DFT results

We ran r²SCAN+rVV10 on monoclinic CsPdBr3 (space group No. 12) and found that its mean atomic volume is 35 Å³/atom.
When tetragonal Ga4AlGeSb4 (space group No. 82) is calculated with DFT (r2SCAN), the mean atomic volume is 28 Å³/atom.
We ran DFT (r2SCAN) on orthorhombic CeRuGeSi (space group No. 63) and found that its mean atomic volume is 19 Å³/atom.
We ran DFT (r2SCAN) on tetragonal YGeS (space group No. 129) and found that its mean atomic volume is 21 Å³/atom.
When orthorhombic LiTlC4 (space group No. 71) is calculated with r²SCAN+rVV10, the mean atomic volume is 14 Å³/atom.
We ran DFT (r2SCAN) on LiPtH (space group P-6m2) and found that its mean atomic volume is 10 Å³/atom.
When tetragonal HgZn3S4 (space group No. 121) is calculated with DFT (r2SCAN), the mean atomic volume is 21 Å³/atom.
We ran r²SCAN+rVV10 on tetragonal LiMgSiPN4 (space group No. 82) and found that its mean atomic volume is 10 Å³/atom.
We ran r²SCAN+rVV10 on hexagonal Cs3PtAu2 (space group No. 194) and found that its mean atomic volume is 37 Å³/atom.
When hexagonal HgAs2 (space group No. 194) is calculated with HSE06+D3, the mean atomic volume is 25 Å³/atom.
When rhombohedral Mg2CoMoO6 (space group No. 146) is calculated with r²SCAN+U, the mean atomic volume is 11 Å³/atom.
When trigonal Co2Al2Ge (space group No. 164) is calculated with DFT (r2SCAN), the mean atomic volume is 13 Å³/atom.
We ran DFT (r2SCAN) on Na2LiP (space group P63/mmc) and found that its mean atomic volume is 20 Å³/atom.
When tetragonal LiZnSiPN4 (space group No. 82) is calculated with r²SCAN+rVV10, the mean atomic volume is 10 Å³/atom.
We ran optB86b-vdW on SrHCl (space group P4/nmm) and found that its mean atomic volume is 19 Å³/atom. When it is measured, the volume is 19.55 Å³/atom (diffraction).
We ran r²SCAN+D4 on monoclinic AsPS3 (space group No. 5) and found that its mean atomic volume is 24 Å³/atom.
When Mg2CdAs2 (space group P-3m1) is calculated with hybrid DFT (HSE06), the mean atomic volume is 22 Å³/atom.
We ran DFT (r2SCAN) on trigonal Ba15Be4O12Te7 (space group No. 164) and found that its mean atomic volume is 29 Å³/atom.
We ran r²SCAN+U on orthorhombic Li2NiUO4 (space group No. 44) and found that its mean atomic volume is 11 Å³/atom.
We ran r²SCAN+rVV10 on orthorhombic Ti2O3(C4O4) (space group No. 65) and found that its mean atomic volume is 12 Å³/atom.
When monoclinic NiCr2S4 (space group No. 12) is calculated with r²SCAN+rVV10, the mean atomic volume is 16 Å³/atom.
When tetragonal NiZrN (space group No. 129) is calculated with DFT (r2SCAN), the mean atomic volume is 12 Å³/atom.
We ran r²SCAN+rVV10 on TaNbSe6 (space group P21/m) and found that its mean atomic volume is 22 Å³/atom.
We ran r²SCAN+rVV10 on rock salt sodium iodide and found that its mean atomic volume is 33 Å³/atom. Experiment gives NaI (Fm-3m) a volume of 33.90 Å³/atom (diffraction).